Computed values

Within PET-OMAD-S (machine-learned potential), cubic ScZr3C [Pm-3m, #221] is found to have an atomic volume of 19.2 A^3/atom.
Within LDA, rhombohedral NaLaHfSnO6 [R3, #146] (remark: doubtful: it includes the strain energy of another functional's geometry) is found to have an energy of mixing ΔE_mix (reference states: NaLaSn2O6 and NaLaHf2O6, both in space group R3) of -11.49 meV per atom.
Within HSE, B2 RuAl [Pm-3m] is found to have a near-Fermi-level density of states (DOS, window half-width ≈ 0.2 eV) of 0.650 states/eV per atom and an average v_F of 6.610 10⁵ m/s.
tetragonal HgZn4Te5 [I-4m2, #119] (at a pressure of 4 GPa) was studied in HSE, where its a-axis length equals 4.290 Å, its c-axis lattice parameter equals 30.50 Å, its density equals 6.508 g/cm³, its avg. NN distance r_NN equals 2.617 Å, its minimum first-shell coordination distance d_min of Hg equals 2.751 Å and its longest Hg–neighbour distance in the first coordination sphere equals 2.751 Å.
Within r²SCAN, TiMo5CuAg [Pmm2] is found to have a near-Fermi-level density of states (DOS, window half-width ≈ 0.2 eV) of 1.035 states/eV per atom.
Within GGA-PBEsol, tetragonal Cd3Pt4Cu [I4/mmm, #139] is found to have an atomic volume of 15.8 A^3/atom.
orthorhombic AgLiTe [Pnma, #62] (cell parameters taken from NaLiTe) was studied in LDA, where its theoretical E_g^dir equals 0.721 eV.
monoclinic RbNaCdO2 [C2/m, #12] was studied in GGA-PBEsol, where its compression modulus equals 37 GPa.
Within HSE12s+SOC, tetragonal Cu2ZnHfS4 [I-42m, #121] ((001)-plane biaxial strain: +1.6%, cell clamped out of plane) is found to have a theoretical E_g^dir of 2.491 eV.
rhombohedral SiGe3 [R3m, #160] ((0001) in-plane biaxial strain of +3%) was studied in GFN1-xTB (tight binding) (remark: doubtful: the gap is so narrow that the bands may be crossed or inverted), where its theoretical E_g^dir equals 0.164 eV.
tetragonal MgCdSi2P4 [I-4, #82] was studied in HSE (remark: doubtful: it includes the strain energy of another functional's geometry), where its formation energy equals -0.38 eV per atom.
Within r²SCAN+D3(BJ), tetragonal In5P2As3 [I-4m2, #119] is found to have a theoretical E_g^dir of 0.501 eV. As measured, In5P2As3 (alloy, F-43m) has a band gap of 0.79 eV (film, 77 K, photoluminescence).
monoclinic KSc2NbO6 [C2/m, #12] was studied in r²SCAN+D3(BJ), where its one-third of the trace of the high-frequency dielectric tensor equals 4.271 and its long-wavelength index of refraction (isotropic average) equals 2.067.
monoclinic LiAgP2 [C2/m, #12] was studied in PET-MAD-S 1.6 (machine-learned potential), where its shear modulus (VRH average) equals 22.22 GPa, its Young's modulus (Voigt–Reuss–Hill average) equals 55.73 GPa, its Voigt-Reuss-Hill Poisson ratio ν_VRH equals 0.254, its polycrystalline P-wave velocity equals 4.204 km/s, its transverse elastic wave velocity in the polycrystal equals 2.413 km/s and its Θ_D (elastic) equals 297.8 K.
Within GGA-PBEsol, β-gallium oxide ((010) in-plane biaxial strain of +3%) is found to have an atomic volume of 11.0 A^3/atom. Measurements on unstrained Ga2O3 (C2/m) find a volume of 10.44 Å³/atom (273 K, diffraction).
Within r²SCAN, rhombohedral CdPbF6 [R-3, #148] ((0001) in-plane biaxial strain of -1.5%) is found to have an ε_zz (z normal to the (0001) plane) of 1.196 %.
Within r²SCAN, CdZnTe2 [R3m] (+4.5% shear strain between [1-100] and [0001]) is found to have an avg. NN distance r_NN of 2.695 Å, a minimum first-shell coordination distance d_min of Te of 2.644 Å and a longest Te–neighbour distance in the first coordination sphere of 2.828 Å.
Within HSE, tetragonal NaTaAs2 [I-42d, #122] is found to have a theoretical E_gap of 1.23 eV.
Within PET-MAD-S 1.6 (machine-learned potential), orthorhombic Ag2B [Immm, #71] is found to have an atomic volume of 14.7 A^3/atom.
Within DD-r²SCANH, monoclinic NbOIBr2 [C2, #5] is found to have a theoretical E_g^dir of 2.555 eV.
Within r²SCAN, tetragonal BeCu2SnTe4 [I-4, #82] (-2.4% axial strain in the [100] direction) is found to have a frequency of the lowest Γ-point optical mode (negative values denote imaginary frequencies) of 58.99 1/cm.
half-Heusler CuMgSb [F-43m, #216] was studied in r²SCAN, where its theoretical E_gap equals 0.00 eV.
hexagonal LaZnSi [P-6m2, #187] was studied in optB88-vdW, where its atomic volume equals 23.0 A^3/atom.
niobium gallium carbide MAX phase [P63/mmc, #194] ((0001)-plane biaxial strain: +1.5%, cell clamped out of plane) was studied in MACE-MPA-0 (machine-learned potential) (remark: without LO-TO splitting), where its highest phonon wavenumber at q = 0 (without LO–TO splitting) equals 482 1/cm.